Calculated properties

We ran PBEsol on TiSi2 [P6422] and found that its bulk modulus B_0 is 155 GPa. In the lab, TiSi2 (Fddd) shows a bulk modulus of 148.9 GPa (single crystal, Hill average of Nakamura's measured elastic constants).

When MgZrIrRh [P-42m] is calculated with MACE-MPA-0 (machine-learned potential), the bulk modulus B_0 is 151 GPa.

We ran HSE06 on PtAgSn6 [R-3] and found that its bulk modulus B_0 is 59 GPa.

When Mn4S3Se [P3m1] is calculated with SevenNet-l3i5 (machine-learned potential), the bulk modulus B_0 is 66 GPa.

We ran SevenNet-0 (machine-learned potential) on SnZnK2Se4 [I-42m] (on the lattice of Tl2ZnSnSe4) and found that its bulk modulus B_0 is 18 GPa.

When AlAg6Mg5 [Immm] is calculated with r²SCAN, the bulk modulus B_0 is 76 GPa.

When SbSeBr [P63mc] is calculated with r²SCAN+D3(BJ), the bulk modulus B_0 is 24 GPa.

When MnScGe [P-62m] is calculated with SevenNet-l3i5 (machine-learned potential), the bulk modulus B_0 is 100 GPa.

When RhHf3 [Cmcm] is calculated with r²SCAN, the bulk modulus B_0 is 135 GPa.

We ran r²SCAN on NbO2 [Fm-3m] and found that its bulk modulus B_0 is 286 GPa. Experiment gives NbO2 (tetragonal, I41/a) a bulk modulus of 235.42 GPa (296 K, adiabatic, Hill average from single-crystal constants, ultrasonic pulse).

We ran PET-OMat-S (machine-learned potential) on ordered ScP0.5Sb0.5 [P63/mmc] (on the lattice of Sc2PBi) and found that its bulk modulus B_0 is 68 GPa.

We ran PBEsol on CoCuMo [P21/m] and found that its bulk modulus B_0 is 248 GPa.